Benchmark for Ce2Cu2In (P4/mbm)

Lattice constant c: calculated: r2SCAN meta-GGA 3.752 Å | measured: 3.924 Å (polycrystal, X-ray powder diffraction)
Lattice constant a: calculated: r2SCAN meta-GGA 7.657 Å | measured: 7.737 Å (polycrystal, X-ray powder diffraction)